First-principles data

ZnTlN3O6 [R3, #146]; DFT-r2SCAN; volume: 12.4 Å³ per atom
Sc4GeSe3 [P2/c, #13], (001) biaxial strain, ε = -1%; DFT-r2SCAN; volume: 20.5 Å³ per atom
zirconium aluminum nitride Zr3AlN [Cmcm, #63], uniaxial strain ε = +3% along [010]; DFT (LDA); volume: 16.9 Å³ per atom
S [P21/c], -2.4% biaxial strain in the (100) plane; rev-vdW-DF2; volume: 23.4 Å³ per atom; vs measured: unstrained S (P21/c): volume = 26.50 Å³/atom (diffraction)
Pt-Pb-Al compound Pt6PbAl [P4/mmm, #123]; PET-OMat-S (machine-learned potential); volume: 16.4 Å³ per atom
manganese aluminum germanide MnAl2Ge [Cmcm, #63], (100)-layered antiferromagnetic order; DFT-PBEsol; volume: 14.5 Å³ per atom
indium gallium telluride InGa2Te3 [C2/m, #12]; PBEsol+D3(BJ); volume: 29.8 Å³ per atom
Ge6SSe2Te3 [C2/m, #12], under 1 GPa; DFT-PBEsol; volume: 22.7 Å³ per atom
rubidium iron bromide Rb2FeBr5 [I4mm, #107]; DFT-PBEsol (remark: not the ground state); volume: 35.0 Å³ per atom
Co-Pd-Ni compound Co2Pd3Ni3 [Pmmm, #47]; DFT-r2SCAN; volume: 12.5 Å³ per atom
TeSe3O [P1, #1], uniaxial strain ε = +1.5% along [010]; DFT-PBEsol; volume: 24.2 Å³ per atom
W-Ta-Ni compound W2Ta3Ni [P4/mmm, #123]; DFT-HSE06; volume: 16.0 Å³ per atom
Pb6S5Se [C2/m, #12]; SevenNet-l3i5 (machine-learned potential); volume: 27.6 Å³ per atom
Lu-Pd-Ni compound Lu3PdNi2 [P4/mmm, #123], (100) biaxial strain, ε = -1%; r²SCAN+rVV10; volume: 17.9 Å³ per atom
Ga5AlP2As4 [Pmm2, #25]; SCAN; volume: 22.0 Å³ per atom
orthorhombic ZnGeN2, uniaxial strain ε = +2.25% along [100]; DFT-PBEsol; volume: 11.5 Å³ per atom; vs measured: unstrained ZnGeN2 (Pna21): volume = 11.40 Å³/atom (diffraction)
lead germanide PbGe7 [P-4m2, #115]; DFT-r2SCAN; volume: 24.9 Å³ per atom
C2H4N2S2 [P21/c], at 4 GPa; vdW-DF-cx; volume: 9.9 Å³ per atom
lead cadmium tin telluride PbCdSn4Te6 [P2/m, #10], under 6 GPa; DFT-PBEsol; volume: 27.8 Å³ per atom
CSi5 [P3m1]; DFT-PBEsol; volume: 16.5 Å³ per atom
Ce2GeCl2 [P-3m1, #164], under 2 GPa; rev-vdW-DF2; volume: 26.2 Å³ per atom
BaFeS2O8 [P-3m1]; DFT-PBEsol; volume: 14.2 Å³ per atom
YZnSn2 [P4/nmm]; DFT-r2SCAN; volume: 23.3 Å³ per atom
Kr [Fm-3m, #225]; DFT (LDA); volume: 37.8 Å³ per atom